Formula & Space group & System & Method & Remark & Volume [Å³ per atom] & observed \\
\hline
312 MAX phase Ti₃C₂Ge & - & - & DFT-LDA & - & 11.7 & - \\
Rb₂SeCl₃I₃ & R3m & external pressure of 2 GPa & DFT (PBEsol) & - & 31.0 & - \\
ordered PbSe₀.₆Te₀.₄ & C2/m & -1% isotropic strain within the (001) plane & DFT (PBEsol) & - & 29.9 & - \\
SiSn & Fm-3m & - & DFT (PBE) & - & 22.6 & - \\
Hf₂BiKO₆ & Pmm2 & uniaxial [010] strain of -1.5% & DFT (PBE) & - & 14.3 & - \\
As2Te & Cmce & at 6 GPa & DFT (PBEsol) & - & 21.2 & - \\
Os₂N₃F₃ & C2 & - & DFT (PBEsol) & - & 12.2 & - \\
GaScYN₃ & P3m1 & - & PET-OMAD-S (machine-learned potential) & - & 11.6 & - \\
Li6NBr3 & I4/m & - & PET-OMat-S (machine-learned potential) & - & 18.0 & Li6NBr3 (Fm-3m): volume = 17.59 Å³/atom (diffraction) \\
ZnTeO4 & F-43m & - & DFT (PBEsol) & - & 26.3 & - \\
AlAgLi₂ & Fm3̄m & - & r2SCAN meta-GGA & - & 15.1 & AlAgLi2 (F-43m): volume = 16.00 Å³/atom (diffraction) \\
GePbCSn & Pmm2 & - & r2SCAN meta-GGA & doubtful: it relaxed to a cell whose proportions differ from the given one's by over 8% & 23.4 & - \\
Au₂PtNi & P6̄m2 & - & DFT-LDA & - & 14.7 & - \\
VOF & P21 & - & PBE+U & - & 11.6 & - \\
GaSb & - & +1.5% isotropic strain within the (001) plane & vdW-DF2 & - & 34.4 & - \\
rock-salt SnSb & Fm-3m & - & DFT (PBE) & - & 29.7 & volume = 28.79 Å³/atom (diffraction) \\
GePb₅C₂ & R3m & - & DFT (PBE) & - & 26.2 & - \\
HgMn₄O₈ & C2/m & - & DFT (PBE) & - & 18.6 & - \\
VTa₂MoO₈ & Cm & -0.5% isotropic strain within the (001) plane & DFT (PBE) & - & 13.2 & - \\
ordered ScSbSe₁.₅Te₁.₅ & Cm & external pressure of 4.5 GPa & PBE+D3(BJ) & - & 25.1 & - \\
rocksalt VC & - & -1.6% isotropic strain within the (001) plane & DFT (PBEsol) & - & 8.6 & unstrained VC (Fm-3m): volume = 9.14 Å³/atom (diffraction) \\
GaB₅P₃As₃ & P3m1 & - & DFT (PBEsol) & - & 13.8 & - \\
RuNbO4 & Cmmm & +2.4% uniaxial strain along [100] & MACE-MPA-0 (machine-learned potential) & - & 11.8 & - \\
Si₂CGe & Pmn2₁ & +1.5% isotropic strain within the (001) plane & PET-MAD-S 1.6 (machine-learned potential) & - & 15.2 & - \\